DFT results

Compound	Symmetry	System	Theory	Remark	Result	experiment
InBN2	P-62m	-	rev-vdW-DF2	without LO-TO splitting	highest zone-center phonon frequency 1384 cm⁻¹	-
YSc2Al3N6	Cm	-	DFT-PBEsol	-	shear modulus (Hill average) 45.14 GPa; Young's modulus (Hill average) 123.5 GPa; Poisson's ratio (Hill average) 0.368; longitudinal speed of sound in a polycrystal 7.643 km/s; transverse speed of sound in a polycrystal 3.496 km/s	-
Ta3NbSe16I2	F222	under uniaxial strain of +2% in the [001] direction	PBE0@PBE	doubtful: the step to a band edge, which was taken from another method's bands, may not hold here	computed smallest direct gap 0.959 eV	-
tetragonal BaFe2As2	-	+2% isotropic strain within the (001) plane	PET-OMAD-S (machine-learned potential)	-	volume 19.2 Å³ per atom	unstrained BaFe2As2 (I4/mmm): volume = 20.43 Å³/atom (293 K, diffraction)
rutile MgF2	P42/mnm	-4.5% uniaxial strain along [100]	WC	-	energy relative to the unstrained cell 2.827 meV/atom; uniaxial stress, positive in tension -1.883 GPa	-
stishovite (SiO2)	-	-	DFT-PBE	doubtful: it includes the strain energy of another functional's geometry	energy relative to the Ima2 structure 181.4 meV/atom	-
PtAl	R-3m	-	DFT-PBEsol	-	volume 14.7 Å³ per atom	-
NbAs2	I4/mmm	-	DFT (LDA)	-	formation energy -0.47 eV per atom	-